First-principles data

According to PET-OMat-S (machine-learned potential), CaGa2Al2 (space group P4/nmm) has a V/N of 20.6 Å³ per atom. In the lab, CaGa2Al2 (I4/mmm) shows a volume of 20.16 Å³/atom (diffraction).
At the DFT-r2SCAN level, rutile GeO2 (space group P4_2/mnm) (under biaxial strain of +2% in the (110) plane, other dimensions fixed) shows a mean nearest-neighbor separation of 1.907 Å, a minimum first-shell distance around Ge of 1.900 Å and a longest Ge bond length in the first coordination shell of 1.955 Å.
According to WC, SrSF (space group C2/m) has an electron band mass of 0.82 m0.
At the DFT-r2SCAN level, BaSrPt2Ge6 (space group Amm2) (uniaxially strained by -1.5% along [001], zero transverse strain) shows a lowest zone-centre optic mode frequency (negative when imaginary) of 84.29 cm-1.
According to DFT-r2SCAN, Sc3Mn2Pd (space group P4/mmm) has a mean density of states in a window of roughly ±0.2 eV centred on EF of 0.983 states/eV per atom, a spin polarisation near the Fermi level of -35.50 % and a largest single-site spin moment (m_max) of 3.902 Bohr magnetons.
At the SevenNet-0 (machine-learned potential) level, Fe3Al (space group Fm-3m) (biaxially strained by +1% in the (001) plane) shows a V/N of 11.9 Å³ per atom.
According to BEEF-vdW, Hg3ZnS2Te2 (space group Pmm2) (biaxially strained by +2.4% in the (001) plane) has a V/N of 31.2 Å³ per atom.
At the DFT-PBEsol level, Tl2SCl6 (space group Fm-3m) (remark: without LO-TO splitting) shows a highest phonon wavenumber at q = 0 (without LO–TO splitting) of 341 cm-1.
At the DFT-r2SCAN level, Nb2CuSn (space group P4/mmm) shows a formation energy of -0.09 eV per atom.
According to PBEsol+SOC, CaIrGe2 (space group R-3m) (in the unit cell of SrIrGe2) has a mean density of states in a window of roughly ±0.2 eV centred on EF of 0.624 states/eV per atom.
According to MS2, LaCuSn (space group F-43m) has a V/N of 24.7 Å³ per atom.
At the HSE12s level, marcasite-type RuN2 shows a calculated band-gap energy of 0.00 eV.
According to DFT-HSE06, MgTlBiCl6 (space group P312) has a calculated band-gap energy of 4.59 eV.
According to PET-MAD-S 1.6 (machine-learned potential), Ba2IrO4 (space group I4/mmm) (under biaxial strain of +1% in the (110) plane, other dimensions fixed) has a lowest zone-centre optic mode frequency (negative when imaginary) of 93.37 cm-1.
At the HSE06+D3(BJ) level, Pt3TeS3Se2 (space group P3m1) shows a formation energy of -0.47 eV per atom.
At the DFT-r2SCAN level, MnFeB2 (space group Imm2) shows a bulk modulus B0 of 286 GPa.
According to DFT-r2SCAN, Ga3Al3P2Sb4 (space group P3m1) ([11-20] axis strained uniaxially by -0.75%) (remark: without LO-TO splitting) has a highest phonon wavenumber at q = 0 (without LO–TO splitting) of 420 cm-1.
At the WC level, Sc2N (space group I4_1/amd) shows a mean density of states in a window of roughly ±0.2 eV centred on EF of 1.027 states/eV per atom.
At the DFT (LDA) level, Hf2Ta2C3N (space group Pmmm) (remark: doubtful: it includes the strain energy of another functional's geometry) shows a formation energy of -1.10 eV per atom.
According to AM05, CrPdNi4 (space group F-43m) (remark: not the ground state) has a mean density of states in a window of roughly ±0.4 eV centred on EF of 1.749 states/eV per atom, a spin polarisation near the Fermi level of 43.63 % and a largest single-site spin moment (m_max) of 2.727 Bohr magnetons.
At the LAK level, Pd2ZnAl (space group P4/mmm) shows a formation energy of -0.66 eV per atom.
At the PET-OMAD-S (machine-learned potential) level, Cd3PbSeTe3 (space group R3m) shows a V/N of 35.0 Å³ per atom.
According to DFT (LDA), ZnMoN2 (space group P63mc) (remark: doubtful: it includes the strain energy of another functional's geometry) has a formation energy of -0.66 eV per atom.
At the Stillinger-Weber (force field) level, ZnHg4Te5 (space group R3m) shows a V/N of 32.5 Å³ per atom.
At the MACE-MPA-0 (machine-learned potential) level, AgCu2SbTe4 (space group I-42m) (+1.5% biaxial strain in the (110) plane, other dimensions held) shows a lowest zone-centre optic mode frequency (negative when imaginary) of 41.45 cm-1.
According to r²SCAN+rVV10+SOC, In3P2Sb (space group P3m1) has a V/N of 28.4 Å³ per atom.
According to DFT (LDA), CdAt2 (space group P4_2/nmc) has a calculated direct band gap of 0.914 eV.
At the DFT-r2SCAN level, B3N2P (space group I-4m2) ([110] axis strained uniaxially by -2.4%) shows a mean transverse strain ε_trans of 0.453 %.
At the DFT-r2SCAN level, GdVO4 (space group P4/nbm) ([110] axis strained uniaxially by -3%) (remark: without LO-TO splitting) shows a highest phonon wavenumber at q = 0 (without LO–TO splitting) of 821 cm-1. As measured, unstrained GdVO4 (I41/a) has a highest zone-centre phonon of 830 cm⁻¹ (Raman).
At the LDA (VWN) level, RbCsSc2Se4 (space group P-6m2) (in the unit cell of RbCsSc2S4) shows a calculated direct band gap of 1.831 eV.
According to DFT-r2SCAN, W4Al3 (space group I4/mmm) has a V/N of 15.4 Å³ per atom.
At the SevenNet-l3i5 (machine-learned potential) level, SrCaRh2Sn2 (space group Imma) shows a Voigt–Reuss–Hill shear modulus of 11.00 GPa, an isotropic Young's modulus in the Voigt–Reuss–Hill (VRH) scheme of 29.44 GPa, a highest Γ-point phonon frequency of the simulation cell of 195.4 cm-1, a mixing energy relative to SrRhSn and CaRhSn in the P4/nmm structure of 0.953 meV atom⁻¹, a ν (Hill average) of 0.338 and an aggregate compressional wave velocity VP of 2.746 km/s.